C16H10CdN6S2 (P-1): calculated and measured properties

### Volume
| source | value | notes |
|---|---|---|
| r²SCAN+rVV10 | 10.99 Å³/atom | calculated |
| lab | 11.54 Å³/atom | 213 K, diffraction |